Simulation summary

Q: What does r²SCAN+U give for LiMnC$_2$O$_6$ in P$\bar{1}$?
A: The cell volume per atom is 9.3 Å³ per atom.

Q: What does r²SCAN give for the (20-1) surface of AgAuTe in C2/m?
A: The work function φ is 4.72 eV.

Task: estimate the r²SCAN result for BeCo$_2$Si in Fm$\bar{3}$m.
Answer: G 137 GPa and Young's modulus (Y) 346 GPa

Q: What does r²SCAN+rVV10 give for the Sn$_2$Ag$_2$Sr(104) surface in I4/mmm?
A: The surface energy γ is 0.87 J/m^2.

Task: estimate the r²SCAN+rVV10 result for matlockite-type SrClF in P4/nmm.
Answer: cell volume per atom 19.4 Å³ per atom
Measurements on it find a volume of 19.74 Å³/atom (diffraction).

Task: estimate the r²SCAN result for ordered Cd$_{0.2}$Zn$_{0.8}$O in I$\bar{4}$m2.
Answer: G 32 GPa and Young's modulus (Y) 90 GPa

Q: What does a learned potential, on slabs that it relaxed and DFT didn't give for Bi$_2$O$_2$Te in I4/mmm?
A: The Wulff-averaged surface energy from slabs optimized by a machine learning interatomic potential without DFT relaxation is 0.58 J/m^2, the relative area of the predominant {hkl} family on the equilibrium crystal shape (ECS), from MLIP-optimized slabs without DFT reoptimization is 30 %, the equilibrium crystal shape (ECS) flatness (slabs relaxed by ML potential, not DFT) is 1.1, the elongation of the equilibrium crystal shape from slabs relaxed with a machine-learned potential rather than DFT is 1 and the sphericity Ψ of the Wulff construction from slabs optimized with a machine-learned interatomic potential and not with DFT is 0.97.

Q: What does r²SCAN give for Zn3Ta2O8 in C2/c?
A: The r2SCAN electronic dielectric constant is 4.12.

Q: What does r²SCAN+rVV10 give for the (001) surface of CdIn2GeN4 in I-42m (remark: may be polar)?
A: The surface energy γ is 1.68 J/m^2.

Task: estimate the r²SCAN result for the Ag$_4$Mg$_6$Ba(0001) surface in P$\bar{6}$m2.
Answer: surface energy γ 0.76 J/m^2

Q: What does r²SCAN give for the Mn$_{12}$Th$_2$P$_7$(10$\bar{1}$0) surface in P$\bar{6}$ (remark: on the Mn2P side of (10−10), next to Mn)?
A: The dissociative chemisorption energy of H$_2$ with fragments on neighbouring sites at the r²SCAN level is -1.44 eV.

Q: What does r²SCAN give for Ta$_2$Ba$_3$O$_7$ in I4/mmm?
A: The E$_{form}$ is -3.10 eV per atom.

Task: estimate the r²SCAN result for ZnSc$_3$ in Pm$\bar{3}$m (remark: the magnetic order is undecided).
Answer: largest site-resolved magnetic moment 0.26 μB, saturation magnetisation μ_0M_s 0.14 T, absolute DOS spin polarization at E$_F$ 70 % and magnetic energy difference ΔE = E$_{other}$ − E$_{FM}$ (lowest-energy other order) 0.0 meV per magnetic atom

Q: What does the study of a defect (r²SCAN+rVV10, against HSE06's band edges, with one trapped carrier's self-interaction removed) give for an antimony atom occupying a selenium lattice site (Sb$_{Se}$) in Zn$_2$CdSe$_3$ in Cc?
A: The defect formation energy at mid-gap under the most favorable growth conditions is 1.27 eV.

Task: estimate the r²SCAN result for NiMg$_2$Sc$_2$ in I4/mmm.
Answer: volumetric mass density 3.26 g/cm3, energy relative to the most stable decomposition products -2 meV atom⁻¹, cohesive energy 3.45 eV per atom and DOS at E$_F$ 0.46 per eV per atom

Task: estimate the r²SCAN+rVV10 result for GaS$_2$ in P$\bar{1}$.
Answer: volumetric mass density 3.34 g/cm3, energy relative to the most stable decomposition products 118 meV atom⁻¹ and cohesive energy 3.62 eV per atom